First-principles data

Crystal & Space group & Theory & Bulk elastic modulus [GPa] & lab value \\
\hline
ZnSiN$_2$ & P3m1 & DFT (PBEsol) & 186 & - \\
Y-Sc-Ni-Bi compound YScNi$_2$Bi$_2$ & P$\bar{4}$m2 & PET-OMAD-S (machine-learned potential) & 88 & - \\
rock-salt RbI & Fm-3m & DFT-LDA & 15 & bulk modulus = 10.6 GPa (300 K) \\
cobalt nickel silicide (CoNi$_3$Si$_8$) & Pm$\bar{3}$m & DFT (PBEsol) & 166 & - \\
BeZnSeTe & P3m1 & PET-MAD-S 1.6 (machine-learned potential) & 57 & - \\
O3-LiCoO2 & - & DFT (PBEsol) & 161 & bulk modulus = 141 GPa (layered rhombohedral (O3), powder, 300 K, high-pressure synchrotron XRD) \\
B$_2$NP & Amm2 & GFN1-xTB (tight binding) & 169 & - \\
Na2O & Fm-3m & DFT-LDA & 58 & bulk modulus = 55.6 GPa (synchrotron powder X-ray diffraction in a diamond anvil cell) \\